DFT results

Crystal & Space group & measured & Theory & Formation energy from the elements [eV atom⁻¹] \\
\hline
monoclinic Sr2NbN3 & C2/c & - & r²SCAN+rVV10 & -1.3 \\
orthorhombic CsLuF4 & Cmcm & - & r²SCAN & -3.9 \\
orthorhombic MgNiGe2 & Pbam & - & r²SCAN & -0.1 \\
tetragonal MnRhAl2 & P4/mmm & - & r²SCAN & -0.7 \\
rhombohedral Hf4N3Cl2 & R3m & - & r²SCAN+rVV10 & -1.8 \\
hexagonal Na3AsS4 & P6_3mc & - & r²SCAN & -0.8 \\
Co2UO6 & P-31m & - & r²SCAN & -2.2 \\
trigonal SnAsBr & P3m1 & - & r²SCAN+rVV10 & -0.3 \\
beta-Ag2Te & - & formation enthalpy = -37.3 kJ/mol & HSE06 & -0.2 \\
tetragonal ScZrCN & P4/mmm & - & r²SCAN & -1.5 \\
SmCd2 & P6/mmm & - & r²SCAN & -0.4 \\
trigonal Pd3Bi5Sb & P31m & - & r²SCAN & -0.2 \\
cubic Cs2RbGaF6 & Fm-3m & - & r²SCAN & -3.1 \\
tetragonal OsIr3PtBe3 & P4mm & - & PBEsol & -0.5 \\
tetragonal BaC4O4 & P4/mcc & - & r²SCAN & -1.2 \\
orthorhombic MgAu5 & Cmmm & - & r²SCAN & -0.3 \\
monoclinic AlNBr4 & C2/m & - & rev-vdW-DF2 & -0.7 \\
tetragonal Li2CaY4Cu3 & P4/mmm & - & r²SCAN & -0.1 \\
SrY2Te3Se3 & Pmmn & - & r²SCAN+rVV10 & -1.6 \\
hexagonal Li3IrPd2 & P-6m2 & - & r²SCAN & -0.4 \\
monoclinic ScGa2O3(OH)3 & Cm & - & r²SCAN+rVV10 & -2.1 \\
Li2Y2S3 & R-3m & - & r²SCAN+rVV10 & -1.9 \\
PbI4 & R-3m & - & rev-vdW-DF2 & -0.3 \\
B2 FeRh & Pm-3m & - & PBEsol & 0.0 \\